DFT results

Calculations on rhombohedral ordered ScGe0.5Sn0.5O3 [R3, #146] with MACE-MPA-0 (machine-learned potential) (remark: without LO-TO splitting) yield a highest Γ-point phonon frequency of 593 cm-1.

With rVV10, we obtain for CdI2-type MgI2 [P-3m1] (-1.6% biaxial strain in the (0001) plane) (remark: without LO-TO splitting) a highest Γ-point phonon frequency of 258 cm-1.

Calculations on tetragonal ordered InP0.5As0.5 [P-4m2, #115] with GFN1-xTB (tight binding) (remark: without LO-TO splitting) yield a highest Γ-point phonon frequency of 326 cm-1.

Calculations on orthorhombic SrCaCo2O5 [Pmmm, #47] with MACE-MPA-0 (machine-learned potential) (remark: without LO-TO splitting) yield a highest Γ-point phonon frequency of 549 cm-1.

With r²SCAN, we obtain for cubic W2Pt [Fm-3m, #225] (on the lattice of W2Ni) (remark: without LO-TO splitting) a highest Γ-point phonon frequency of 203 cm-1.

Calculations on tetragonal gallium(III) antimonide [P4/mmm, #123] (at 1.5 GPa) with PET-OMAD-S (machine-learned potential) (remark: without LO-TO splitting) yield a highest Γ-point phonon frequency of 125 cm-1. When GaSb (F-43m) is measured, the highest zone-centre phonon is 226 cm⁻¹ (by Raman scattering, on a bulk sample).

Calculations on trigonal magnesium tin nitride [P3m1, #156] with PBE (remark: without LO-TO splitting) yield a highest Γ-point phonon frequency of 639 cm-1.

Calculations on rhombohedral Ir3NiSi4 [R3, #146] with MACE-MPA-0 (machine-learned potential) (remark: without LO-TO splitting) yield a highest Γ-point phonon frequency of 348 cm-1.

Calculations on tetragonal Y2Se2Te [I-4m2, #119] with PBEsol (remark: without LO-TO splitting) yield a highest Γ-point phonon frequency of 227 cm-1.

With MACE-MPA-0 (machine-learned potential), we obtain for tetragonal MgAl2HfO6 [P4/mmm, #123] (remark: without LO-TO splitting) a highest Γ-point phonon frequency of 841 cm-1.

With BLYP, we obtain for rhombohedral ordered AlP0.75As0.25 [R3m, #160] (remark: without LO-TO splitting) a highest Γ-point phonon frequency of 438 cm-1.

With PET-OMAD-S (machine-learned potential), we obtain for a sheet of NiPS3 (+3% biaxial strain in its plane) (remark: without LO-TO splitting) a highest Γ-point phonon frequency of 498 cm-1.